## BaSb2O4 (space group R-3m)
r2SCAN+D3(BJ) results
remark: without LO-TO splitting
maximum zone-center phonon frequency (no LO-TO splitting): 763 cm^-1

## V2AlC MAX phase (space group P63/mmc), -1.5% biaxial strain in the (11-20) plane, other dimensions held
HSE06 results
remark: without LO-TO splitting
maximum zone-center phonon frequency (no LO-TO splitting): 742 cm^-1

## Heusler HfRh2Al
r²SCAN results
remark: without LO-TO splitting
maximum zone-center phonon frequency (no LO-TO splitting): 267 cm^-1

## MgAg2SiS4 (space group No. 121)
r²SCAN results
remark: without LO-TO splitting
maximum zone-center phonon frequency (no LO-TO splitting): 505 cm^-1

## Na3VO4 (space group I-42m)
r²SCAN results
remark: without LO-TO splitting
maximum zone-center phonon frequency (no LO-TO splitting): 837 cm^-1

## In4BiSb3 (space group No. 215), under uniaxial strain of +0.8% in the [001] direction
r²SCAN results
remark: without LO-TO splitting
maximum zone-center phonon frequency (no LO-TO splitting): 168 cm^-1

## CMo2 (space group No. 164), (10-10) in-plane biaxial strain of -0.75%
r²SCAN results
remark: without LO-TO splitting
maximum zone-center phonon frequency (no LO-TO splitting): 612 cm^-1

## IrRh7 (space group Fm-3m)
PBEsol results
remark: without LO-TO splitting
maximum zone-center phonon frequency (no LO-TO splitting): 246 cm^-1

## Mg4As2O (space group No. 139)
LDA results
remark: without LO-TO splitting
maximum zone-center phonon frequency (no LO-TO splitting): 527 cm^-1

## wurtzite CdS (space group No. 186), under uniaxial strain of -2.25% in the [1-100] direction
HSE06 results
remark: without LO-TO splitting
maximum zone-center phonon frequency (no LO-TO splitting): 298 cm^-1
measured: CdS (F-43m): highest zone-centre phonon 246 cm⁻¹ (film, 4.1 nm, 100 K, in situ resonant Raman)

## Cu4Hg2SiGeS8 (space group No. 6), under uniaxial strain of -1% in the [100] direction
r²SCAN results
remark: without LO-TO splitting
maximum zone-center phonon frequency (no LO-TO splitting): 503 cm^-1

## Hg4CdSe2Te3 (space group No. 44), (010) in-plane biaxial strain of +1%
PET-OMat-S (machine-learned potential) results
remark: without LO-TO splitting
maximum zone-center phonon frequency (no LO-TO splitting): 150 cm^-1